* In3Se2S, two-dimensional structure, biaxial in-plane strain ε = +0.5%: HSE06@PBE theoretical smallest direct gap 2.282 eV
* GeSi2N4 in Cc, No. 9, (001) in-plane biaxial strain of -2.25%: HSE06@PBE theoretical smallest direct gap 5.239 eV
* GaB5N5P in Amm2, No. 38: HSE06@PBE theoretical smallest direct gap 2.123 eV
* TiO2 in P3221, No. 154: PBE0 theoretical smallest direct gap 5.853 eV [experimental value: TiO2 (anatase, I41/amd): smallest direct gap 3.5 eV]
* zinc-blende GaN in F-43m, No. 216: PBE0 theoretical smallest direct gap 3.552 eV [experimental value: band gap 3.28 eV]
* Hf3GeO8 in R-3, No. 148: HSEsol theoretical smallest direct gap 5.809 eV
* TiSSe, two-dimensional structure, fixed SnSSe cell: DFT-PBEsol theoretical smallest direct gap 0.306 eV
* InAlPAs in Pmm2, No. 25, uniaxial strain ∥ [100]: +2%, transverse dimensions constant: DFT-HSE06 theoretical smallest direct gap 1.772 eV
* NbOCl3 in P42/mnm, No. 136, at 1.5 GPa: HSE06@PBE theoretical smallest direct gap 4.087 eV
* B2NP in R3m, +1.6% uniaxial strain along [0001]: DFT-PBE (remark: doubtful: the gap is so narrow that the bands may be crossed or inverted) theoretical smallest direct gap 1.248 eV
* CaCl2 in Fm-3m, No. 225, +1.12% shear deformation between [110] and [001]: GW (G0W0@PBE) theoretical smallest direct gap 7.740 eV [experimental value: unstrained CaCl2 (Pnnm): band gap 10.5 eV (single crystal, XPS and quantum yield)]
* YTaO4 in P-4m2, No. 115, at 4 GPa: GW (G0W0@PBE) theoretical smallest direct gap 4.080 eV [experimental value: YTaO4 (C2/c) at ambient pressure: optical gap 5.0 eV (single crystal, absorption edge from Tauc plots of polarized transmittance)]
* Si-I: DFT-PBE theoretical smallest direct gap 2.557 eV [experimental value: smallest direct gap 3.35 eV (crystalline silicon, E0' transition)]
* YLuO3 in R-3c, No. 167, fixed LaLuO3 cell: HSE06+D3(BJ)-ATM theoretical smallest direct gap 4.661 eV
* TiSiO4 in Pmma, No. 51: TPSS theoretical smallest direct gap 3.461 eV
* tetragonal BaTiO3 in P4mm, No. 99: GW (G0W0@PBE) theoretical smallest direct gap 3.723 eV [experimental value: smallest direct gap 3.05 eV (298 K, optical absorption)]